When Ta4CN [No. 12] is calculated with DFT-r2SCAN, the elongation of the equilibrium morphology is 1.12, the flatness of the minimum-surface-energy crystal shape is 1.01, the mean specific surface energy of the Wulff polyhedron is 2.431 J/m^2, the formation energy ΔEf for a 5 nm crystallite is -0.537 eV atom⁻¹ and the sphericity of the Wulff shape is 0.86.
When ErPdSi [No. 59] is calculated with DFT-r2SCAN, the heat of formation is -1.1 eV atom⁻¹.
When Ge2Se3 [No. 14] is calculated with DFT-r2SCAN, the total magnetic moment per atom is 0.0 μB/atom.
We ran DFT-r2SCAN on a neutral Va_N center in Zr3GeN2 [No. 194] (under nitrogen-rich conditions) and found that its E_form is 3.7 eV.
We ran the study of doping limits (r2SCAN, against HSE06's band edges) on κ-Ga2O3 [No. 33] and found that its n-type doping limit below the CBM is -0.49 eV and its p-type Fermi level limit above Ev is 1.64 eV.
When Zn3TeS2 [Imm2] is calculated with DFT-HSE06, the computed smallest valence-to-conduction band separation at the same k-point is 2.13 eV, the mass density is 4.73 g/cm³ and the formation energy with respect to competing phases is 44 meV/atom.
We ran DFT-r2SCAN on the LiPb3 (112) surface [No. 139] and found that its molecular H2O adsorption energy (DFT, r2SCAN) is -0.66 eV.
We ran r2SCAN, against HSE06's band edges on a Fe_Sn center in ZnIn2SnP4 [No. 121] and found that its defect donor level below the conduction band edge is 1.39 eV, its acceptor ionization energy is 0.33 eV, its deepest defect energy level (above the VBM or below the CBM, whichever is closer) is 0.33 eV, its defect-related photoluminescence (PL) peak energy is 1.02 eV and its classical energy barrier to non-radiative capture at the defect is 2.38 eV.
We ran r2SCANh on ordered Mg0.875Zn0.125GeAs1.5P0.5 [No. 1] and found that its heat of formation is -0.4 eV atom⁻¹.
We ran r2SCAN+rVV10 on Ba3ZnO4 [Pnma] and found that its mass density is 6.44 g/cm³, its formation energy with respect to competing phases is 80 meV/atom and its cohesive energy (E_coh) is 4.99 eV atom⁻¹.
We ran DFT-PBEsol on Zr6FeSn2 [P-62m] and found that its shear modulus G is 51 GPa and its E-modulus is 134 GPa.
When BaSr2SiO5 [No. 140] is calculated with DFT-r2SCAN, the total magnetic moment per atom is 0.0 μB/atom.
When Na3CrF6 [No. 14] is calculated with DFT-r2SCAN (remark: the magnetic order is undecided), the total magnetic moment per atom is 0.3 μB/atom.
We ran HSEsol on Hg27OS26 [No. 216] and found that its computed energy gap is 0.2 eV.
We ran DFT-r2SCAN on A15 Nb3Pt and found that its V/N is 17 Å³ per atom. In the lab, it shows a volume of 16.96 Å³/atom (diffraction).
We ran r2SCAN+U on Co2FeO4 [No. 74] and found that its mass density is 5.57 g/cm³ and its formation energy with respect to competing phases is 29 meV/atom.
We ran DFT-r2SCAN on the MnIr4Ga3 (111) surface [No. 47] and found that its surface energy σ is 1.9 J/m^2.
We ran DFT-r2SCAN on SmNiSi2 [No. 63] and found that its mass density is 6.59 g/cm³, its formation energy with respect to competing phases is -32 meV/atom and its DOS at the Fermi level is 0.38 per eV per atom.
We ran DFT-HSE06 on TbCuAsO [No. 129] and found that its V/N is 16 Å³ per atom.
We ran r2SCAN+rVV10 on CuHg2BSe4 [No. 82] and found that its computed energy gap is 0.0 eV.
When Li2PbGeS4 [No. 121] is calculated with DFT-r2SCAN, the bulk modulus is 41 GPa.
We ran r2SCAN+rVV10 on a neutral Va_N center in Li2ZrN2 [No. 164] and found that its total magnetic moment change ΔM upon vacancy formation is 0.00 μB.
We ran r2SCAN+rVV10 on Sc4GaS2 [No. 63] and found that its V/N is 19 Å³ per atom.
We ran r2SCAN+rVV10 on Ce4Te3 [I-43d] and found that its mass density is 7.28 g/cm³, its formation energy with respect to competing phases is 29 meV/atom, its cohesive energy (E_coh) is 4.97 eV atom⁻¹ and its DOS at the Fermi level is 0.54 per eV per atom.
When NaInSn2 [No. 19] is calculated with r2SCAN+rVV10, the mass density is 5.28 g/cm³, the formation energy with respect to competing phases is 5 meV/atom and the cohesive energy (E_coh) is 2.89 eV atom⁻¹.
When K4ZrTe4 [No. 137] is calculated with r2SCAN+rVV10, the mass density is 3.38 g/cm³, the formation energy with respect to competing phases is -6 meV/atom and the cohesive energy (E_coh) is 3.41 eV atom⁻¹.
When Ti4TaMo [No. 12] is calculated with DFT-r2SCAN, the V/N is 17 Å³ per atom.
When WIr2 [Immm] is calculated with DFT-r2SCAN, the shear modulus G is 195 GPa and the E-modulus is 496 GPa.
We ran DFT-r2SCAN on the TiWNi6 (0001) surface [No. 187] (remark: on the TiNi3 side of (0001), O next to Ti, H to Ni) and found that its final-state energy for H2O dissociation onto adjacent sites (r2SCAN) is -1.80 eV.
We ran DFT-r2SCAN on GdInO3 [No. 73] and found that its total magnetic moment per atom is 0.0 μB/atom.
We ran r2SCAN+rVV10 on the LiGe3AsTe5 (10-14) surface [No. 160] (remark: may be polar) and found that its surface energy σ is 0.4 J/m^2.
When the Sc2Co3Ru (0001) surface [No. 194] is calculated with DFT-r2SCAN, the molecular H2O adsorption energy (DFT, r2SCAN) is -1.03 eV.